- Ag4 Ga3 La2 Zn1 (space group P-4m2), neutral Ga on the Ag site (site 1 of 3), calculated in a cell of 30 atoms: HSE06 density of states within about 0.4 eV of the Fermi energy 0.483 states/eV per atom
- Ca6SeTeS4 (space group C2): PET-OMat-S (machine-learned potential) average volume per atom 25 Å³/atom
- Mg1 Pt4 Zn3 (space group I4/mmm), Sn-on-Zn substitution (next to 4 Mg and 8 Pt), 1 in every 15 substituted: MACE-MPA-0 (machine-learned potential) substitution energy E_sub 0.4 eV
- Ga1 In2 Sb3 Te9 (space group Cm): r2SCAN+D3(BJ) formation energy from the elements -0.2 eV per atom
- copper niobate (CuNb2O6) (space group P-1), (100) surface plane, film thickness 10.9 Å: PBEsol (remark: not the ground state) ionisation energy 5.7 eV
- orthorhombic YVO3: HSE06 calculated maximum gap around the Fermi energy 2.371 eV, calculated HOMO-LUMO energy gap ΔE_HL 2.371 eV, maximum site-projected spin moment 1.850 μ_B; vs experiment: optical gap 1.6 eV (at a low temperature, by spectroscopic ellipsometry, on a single crystal), ordered moment 1.72 μB (low-temperature perovskite phase (below 75 K), single crystal, for V, neutron diffraction magnetic refinement)
- Ag3 Au8 Ga2 (110) surface (space group Cmmm), film thickness 7.0 Å: HSE06 (remark: doubtful) density of states within about 0.2 eV of the Fermi energy 0.215 states/eV per atom
- Al5 Ru8 Ti3 (space group I4mm), neutral missing Ru atom (site 4 of 4), calculated in a cell of 32 atoms: optPBE-vdW density of states within about 0.4 eV of the Fermi energy 0.621 states/eV per atom